DFT results

At the DFT-r2SCAN level, the (101) facet of Nb4NiSi (P4/mcc, No. 124) (NM calculation) shows a work function Φ of 4.04 eV.
According to DFT-r2SCAN, the (011) surface of Mo2BeB (Amm2) has a surface energy of 3.62 J m-2.
According to DFT-HSE06, monoclinic GaAlO3 (C2/m, No. 12) has a theoretical Eg of 5.15 eV. In experiments on GaAlO3 (alloy, R-3c), the band gap is 6.45 eV (film, XPS energy-loss onset).
According to r²SCAN+rVV10, Y3Se2 (R-3m, No. 166) has a maximum on-site magnetic moment of 0.19 μ_B, a magnetic polarization J of 0.09 T, an absolute spin polarisation at the Fermi level of 37 % and a magnetic energy difference ΔE = E_other − EFM (lowest-energy other order) of 5 meV per magnetic atom.